| formula | space group | case | experimental value | theory | remark | result |
|---|---|---|---|---|---|---|
| Zr3Ni4As4 | Immm | - | - | r2SCAN | - | net magnetization 0.0 μB/atom |
| Ga$_{4}$Al$_{2}$O$_{9}$ | P$\bar{3}$c1, trigonal | - | - | r2SCAN | - | r2SCAN-BTE phonon thermal conductivity at 300 K, maximised over all directions 14.92 W/m·K; κ$_{L}$(isotopically pure)/κ$_{L}$(natural) − 1 (r2SCAN, 300 K) 1.21 % |
| RbH$_{2}$I$_{3}$O$_{9}$ | P1, triclinic | (1 0 0) slab, another termination | - | r2SCAN+rVV10 | may be polar | E$_{surf}$ 0.5 J m⁻² |
| PbGeTeO$_{6}$ | P312, trigonal | - | - | r2SCAN | - | cell volume per atom 14 A^3/atom |
| SmAgIn$_{2}$ | P4/mbm, tetragonal | - | - | r2SCAN | - | cell volume per atom 24 A^3/atom |
| SrNi$_{2}$(PO$_{4}$)$_{2}$·2H$_{2}$O | C2/m, monoclinic | (0 0 1) slab | - | r2SCAN+U | - | E$_{surf}$ 0.6 J m⁻² |
| V5S8 | C2/m | (010) surface | - | r2SCAN | - | E$_{surf}$ 0.7 J m⁻² |
| CuSnIrS$_{4}$ | P4$_{1}$22, tetragonal | temperature: 300 | - | Boltzmann equation in r2SCAN+rVV10 | - | Tr(κ$_{L}$)/3 at 300 K from DFT (r2SCAN) and the Boltzmann transport equation 8.17 W/m·K; smallest principal value of the lattice thermal conductivity tensor at 300 K from the Boltzmann transport equation with r²SCAN 7.87 W/m·K; anisotropy factor κ$_{lat}$(max)/κ$_{lat}$(min) at T = 300 K from the BTE with the r2SCAN meta-GGA 1.12; mean relative phonon linewidth at 300 K (dispersion-corrected r2SCAN) 0.9 % |
| NiAs-type TiSb | - | - | volume 22.91 Å³/atom (diffraction) | r2SCAN | - | cell volume per atom 22 A^3/atom |
| Sc$_{2}$In$_{3}$Al | Cmmm, orthorhombic | (1 5 1) slab | - | r2SCAN | - | E$_{surf}$ 1.1 J m⁻² |
| Sc$_{8}$N$_{5}$ | R$\bar{3}$m, rhombohedral | (0001) slab | - | r2SCAN | - | vacuum work function 4.3 eV |
| LuPdGa | Pnma, orthorhombic | - | - | the bands' velocities (r2SCAN, with PBEsol's spin-orbit correction) | - | plasma frequency ω$_{p}$ (r²SCAN, with any spin-orbit correction) 4.37 eV |
| Zr$_{3}$SnO$_{8}$ | P$\bar{4}$3m, cubic | - | - | r2SCAN | - | phononic thermal conductivity κ$_{ph}$ parallel to the crystallographic a axis at 300 K from the BTE at the r2SCAN level 4.09 W/m·K; lattice thermal cond. κ$_{latt}$ ∥ b (T = 300 K, r2SCAN, Boltzmann eq.) 4.09 W/m·K; lattice contribution to the c-axis thermal conductivity at 300 K from Boltzmann transport theory at the r2SCAN level 4.09 W/m·K; κ-weighted median phonon MFP (r2SCAN, BTE, 300 K) 5.1 nm; average lattice thermal conductivity κ$_{L}$ at 300 K without isotope scattering (Boltzmann transport equation, r2SCAN) 4.11 W/m·K; proportion of heat-carrying phonon scattering due to four-phonon interactions in an r2SCAN BTE calculation at 300 K 12.9 % |
| VW$_{3}$ | Immm, orthorhombic | - | - | r2SCAN | - | compression modulus 289 GPa |
| Ga2S3 | P-3m1 | - | Ga2S3 (Cc): volume 21.34 Å³/atom (294 K, diffraction) | HSE06+D3 | - | cell volume per atom 18 A^3/atom |
| SbCl$_{5}$ | P6$_{3}$/mmc, hexagonal | - | - | r2SCAN+D4 | - | net magnetization 0.0 μB/atom |